Simulation summary

fcc titanium, neutral lattice vacancy, 27-atom host supercell, chemical potentials taken from the elemental phases by r²SCAN => defect formation enthalpy ΔHf 2.2 eV; vs observed: Ti (P63/mmc): vacancy formation energy 1.27 eV
B2 ZnAu, neutral antisite Zn on the Au sublattice, supercell of 32 atoms by WC => density of states within about 0.4 eV of the Fermi energy 0.235 states/eV per atom
ordered Sn0.125Si0.875 (space group P3m1, #156), Si-site In (site 1 of 7), sublattice concentration 1/28 by PET-OMat-S (machine-learned potential) => substitutional energy 1.0 eV
CoFe3 (space group Cmmm, #65), (010)-oriented surface, 4.0 Å thin film by GGA-PBEsol => work function Φ 4.9 eV
Co5Fe (space group P-6m2, #187) by LDA => density of states within about 0.4 eV of the Fermi energy 1.071 states/eV per atom, DOS spin polarization near EF -41.42 %, largest single-site spin moment (m_max) 2.345 μB
IrNiGeSi (space group Pmm2, #25) by RPBE => calculated electronic band gap 0.0 eV
InNi2Mn (space group Fm-3m, #225) by r²SCAN => density of states within about 0.4 eV of the Fermi energy 0.576 states/eV per atom, DOS spin polarization near EF -40.01 %, largest single-site spin moment (m_max) 3.813 μB; vs observed: ordered moment 3.7 μB (for Mn, 15 K, XMCD)
Hg2As3I (space group C2/c), (001) surface, 12.5 Å film by GGA-PBEsol => work function Φ 4.5 eV
dhcp aluminum, (0001)-oriented surface, 7.0 Å thin film by WC (remark: doubtful: it includes the strain energy of another functional's geometry) => surface energy σ 0.9 J/m2; vs observed: Al (Fm-3m): mean surface energy 0.98 J/m² (crystal-vapor)
TaSiC2 (space group P3m1, #156), +4.5% biaxial strain in the (0001) plane, indexed on the ordered cell by WC => density of states within about 0.4 eV of the Fermi energy 0.414 states/eV per atom
Nb2Ti4C3N3 (space group Pm, #6) by WC => density of states within about 0.4 eV of the Fermi energy 0.334 states/eV per atom
CaCu2O2 (space group I4_1/amd, #141), O-site N, with 25% nitrogen by r²SCAN => net spin magnetization integrated over the cell 0.992 μB, largest single-site spin moment (m_max) 0.194 μB
PdPtGeSi (space group P2_1/m, #11), Ge-site Sb, sublattice concentration 1/8 by GGA-PBE => density of states within about 0.4 eV of the Fermi energy 0.286 states/eV per atom
PtScMgSi (space group P6_3mc, #186), (10-10)-oriented surface, 7.5 Å thin film by GGA-PBEsol => average nearest-neighbour interatomic distance 2.567 angstrom, film thickness measured between the outermost atomic centers 6.355 angstrom, smallest interatomic separation 2.347 angstrom
Ag3PS4 (space group Pmn21), (100) surface, 15.1 Å film by LAK => calculated electronic band gap 2.3 eV; vs observed: bulk Ag3PS4 (Pmn21): band gap 2.43 eV (powder, diffuse reflectance)
MoTaSe4 (space group P-6m2, #187), neutral Cu at an interstitial site, supercell of 24 atoms by PBE+D3(BJ) (remark: doubtful) => density of states within about 0.4 eV of the Fermi energy 0.274 states/eV per atom
HgCdPCl (space group Pmm2, #25), P-site Te, with 12.5% tellurium by rev-vdW-DF2 => lattice parameter a 4.530 angstrom, length of lattice vector b 4.613 angstrom, unit-cell edge length c 5.528 angstrom, average distance from the dopant site to its 4 nearest neighbors 2.827 angstrom, relative change in volume per atom 2.554 %
stannite copper cadmium tin selenide (space group I-42m, #121), neutral vacancy on the Se sublattice, 32-atom host supercell, chemical potentials taken from the elemental phases by GGA-PBEsol => defect formation enthalpy ΔHf 1.6 eV
bridgmanite (magnesium metasilicate), (100)-oriented surface, 7.4 Å thin film by rigid-ion Morse (force field) => surface energy σ 1.8 J/m2
vanadium(III) oxide chloride (space group Pmmn, #59), freestanding sheet, layer number N = 1 by LDA+U => largest single-site spin moment (m_max) 1.856 μB
Al3Hf2 (space group Fdd2, #43), neutral Al interstitial, supercell of 30 atoms by GGA-PBEsol => density of states within about 0.4 eV of the Fermi energy 0.433 states/eV per atom
Hg3S2Te (space group P3m1, #156), neutral antisite S on the Te sublattice, 24-atom host supercell, chemical potentials taken from the elemental phases by r²SCAN (remark: doubtful: it includes the strain energy of another functional's geometry) => defect formation enthalpy ΔHf -0.3 eV
B2NP (space group R3m, #160), (11-20)-oriented surface, 4.3 Å thin film by GGA-PBEsol => work function Φ 5.5 eV
ordered Ga0.6Al0.4P (space group R3m, #160), (11-20)-oriented surface, 7.8 Å thin film by HSE => IP 6.0 eV
umangite (Cu3Se2) by GGA-PBEsol => lattice parameter a 6.235 angstrom, unit-cell edge length c 4.336 angstrom, ρ 6.868 g/cc, average nearest-neighbour interatomic distance 2.420 angstrom, smallest interatomic separation 2.399 angstrom; vs observed: a = 6.402, c = 4.276 Å (umangite, tetragonal), density 6.604 g/cm³ (umangite, tetragonal, 298 K, natural mineral)
zinc-blende SiGe (space group F-43m), (110) surface, 5.9 Å film, hydrogen-capped by GGA-PBEsol => IP 4.7 eV
Cs4Ag3AuO4 (space group Fmm2) by r2SCAN+rVV10 => incompressibility 27 GPa
AlIn4P3Sb2 (space group Cm, #8) by GGA-PBEsol => cell volume per atom 28 Å³/atom
Al2InLu2As (space group Amm2, #38), (010)-oriented surface, 4.2 Å thin film by PBE+D3 (remark: doubtful: it includes the strain energy of another functional's geometry) => surface energy σ 1.2 J/m2
CoNi (space group P-6m2), (11-20) surface, 8.6 Å film by LDA => calculated electronic band gap 0.0 eV
ScBi3O4Se2 (space group Amm2) by MACE-MPA-0 (machine-learned potential) => ΔEf -1.5 eV/atom
Nb2CS2 (space group R-3m, #166), freestanding sheet, 3 ML by vdW-DF-C09 => density of states within about 0.2 eV of the Fermi energy 0.302 states/eV per atom